DFT results

SnSe2, sheet
functional: PBEsol
electron affinity: 5.24 eV

In2Pt10CS (space group Pmmm), at 3 GPa
functional: PBE
electronic DOS in a window of about ±0.4 eV centered on the Fermi energy: 0.384 states/eV per atom

ScAlN2 (space group R-3m), +3% uniaxial strain along [11-20]
functional: PET-OMat-S (machine-learned potential)
remark: without LO-TO splitting
highest phonon wavenumber at q = 0 (without LO–TO splitting): 659 cm-1

alpha-silver(II) fluoride
functional: LDA
electronic DOS in a window of about ±0.4 eV centered on the Fermi energy: 0.546 states/eV per atom

ordered AuGa1.5Al0.5P3 (space group Cm)
functional: PBE
theoretical density: 5.386 g cm⁻³
⟨dNN⟩: 2.372 Å
lattice constant a: 19.82 Å
b-axis length: 3.841 Å
cell parameter along the c axis: 6.869 Å
lattice angle β of the conventional cell: 105.8 degrees

TiLuSi2O7 (space group C2/c)
functional: PBEsol
magnetic moment: 0.09 μB per atom

zirconia (space group P42/nmc)
functional: PBEsol
remark: without LO-TO splitting
highest phonon wavenumber at q = 0 (without LO–TO splitting): 642 cm-1
experimental value: highest zone-centre phonon 648 cm⁻¹ (tetragonal, powder, Raman spectroscopy)

PbSiSe3 (space group R3m)
functional: r²SCAN
electronic DOS in a window of about ±0.2 eV centered on the Fermi energy: 0.194 states/eV per atom

ZrSeTe (space group P3m1)
functional: PBE+D3(BJ)
bulk resistivity × MFP, basal plane: 34.99 10⁻¹⁶ Ω m²
bulk resistivity × MFP, c direction: 187.8 10⁻¹⁶ Ω m²

InBP2 (space group P-4m2)
functional: r²SCAN
Hill shear modulus: 61.23 GPa
aggregate Young's modulus Y (VRH): 152.7 GPa
C11: 185.2 GPa
C12: 33.47 GPa
C13: 66.76 GPa

NiAg2Ir (space group Pmm2), at 12 GPa
functional: SCAN
theoretical Eg: 0.00 eV

Ba2RuTaO6 (space group P4/mmm), +3% biaxial strain in the (001) plane
functional: HSE06
theoretical Eg: 0.00 eV

GaAlPSb (space group Pmm2)
functional: PBE
average volume per atom: 25.2 Å3/atom

CuTa (space group R-3m)
functional: PET-OMAD-S (machine-learned potential)
wavenumber of the lowest-lying optical phonon at the Brillouin zone centre (negative if imaginary): 107.3 cm-1

ferberite (FeWO4) (space group P2/c), +2.25% shear strain between [100] and [010]
functional: MACE-MPA-0 (machine-learned potential)
E(ε) − E(0): 0.519 meV atom⁻¹
shearing stress (τ): 0.625 GPa

Ni3Co3Sb2 (space group P4mm)
functional: SevenNet-l3i5 (machine-learned potential)
average volume per atom: 12.8 Å3/atom

SiSn (space group Fm-3m)
functional: revPBE
DOS at EF: 0.553 states/eV per atom
average vF: 12.75 10⁵ m/s

Zn2VSc (space group P4/mmm), in the ferromagnetic phase
functional: SCAN
magnetic moment: 0.55 μB per atom

Ga6N5P (space group P-6m2)
functional: PBE+D3(BJ)
remark: doubtful: the gap is so narrow that the bands may be inverted
electron effective mass: 0.14 m_e

AlB2-type NbB2 (space group P6/mmm)
functional: rev-vdW-DF2
electronic DOS in a window of about ±0.2 eV centered on the Fermi energy: 0.349 states/eV per atom
average vF: 8.174 10⁵ m/s

CuVBr2F (space group P2/m)
functional: PBEsol+U
maximum local spin moment: 2.693 μ_B

Ti2ZrTaO8 (space group Cmm2)
functional: SevenNet-0 (machine-learned potential)
wavenumber of the lowest-lying optical phonon at the Brillouin zone centre (negative if imaginary): 82.48 cm-1

tungsten triselenide (space group P4/nmm)
functional: PBEsol
C11: 71.90 GPa
C12: 48.46 GPa
C13: 6.15 GPa
C33: 11.12 GPa
C44: -1.88 GPa

K2NiF4-type dicalcium silicate (space group I4/mmm), biaxial ε∥ = +1%, (110) plane
functional: LDA
electron effective mass: 0.61 m_e

GeSi2 (space group P3m1)
functional: GFN1-xTB (tight binding)
average volume per atom: 22.7 Å3/atom

Al2ScB5N8 (space group Cm)
functional: PET-OMAD-S (machine-learned potential)
enthalpy of formation: -1.00 eV/atom

CsPbI2Br (space group P4/mmm), at 1 GPa
functional: HSE06@PBE
theoretical lowest direct bandgap: 1.404 eV

Sn3TaS7Se (space group P3m1)
functional: r2SCAN+rVV10
theoretical Eg: 0.00 eV

AlB4N3As2 (space group Cm)
functional: r2SCAN+D3(BJ)
shortest B–neighbor distance in the first coordination shell: 1.414 Å
longest B–neighbour distance in the first coordination sphere: 1.521 Å

CsGeI2Br (space group Pmmm), biaxial ε∥ = +1%, (001) plane
functional: r²SCAN
orientationally averaged effective hole mass (harmonic average): 0.351 m_e
E(ε) − E(0): 0.983 meV atom⁻¹
mean in-plane normal stress in the tension-positive convention: 0.418 GPa

ordered SnS1.5Se0.5 (space group P3m1), at 0.5 GPa
functional: PET-OMAD-S+D3(BJ) (machine-learned potential)
average volume per atom: 21.5 Å3/atom

Zn2CuMg3O6 (space group Cm)
functional: PBEsol
theoretical density: 4.275 g cm⁻³
⟨dNN⟩: 1.958 Å
lattice constant a: 16.97 Å
b-axis length: 3.293 Å
cell parameter along the c axis: 5.048 Å
lattice angle β of the conventional cell: 90.17 degrees